Simulation summary

formula & symmetry & lab value & theory & cell volume per atom [Å3/atom] \\
\hline
Al$_2$Os & I4/mmm & - & optB88-vdW & 14.1 \\
hexagonal PbPt & - & volume 21.49 Å³/atom (diffraction) & r2SCAN0 & 21.6 \\
Pb3BiV3O12 & Cc & - & rVV10 & 16.8 \\
monoclinic lithium metaborate & - & volume 9.26 Å³/atom (diffraction) & MACE-MPA-0 (a learned potential that was trained on PBE), at its own relaxed structure and not DFT's & 10.1 \\
In$_3$AgK$_2$Se$_6$ & C2/c & volume 29.69 Å³/atom (293 K, diffraction) & RPBE & 33.9 \\
cubic cesium calcium chloride & - & - & LAK & 31.4 \\
MnP-type cobalt monophosphide & - & volume 11.66 Å³/atom (diffraction) & vdW-DF2 & 12.8 \\
α-molybdenum(VI) oxide & Pnma & volume 12.68 Å³/atom (diffraction) & vdW-DF-cx & 12.9 \\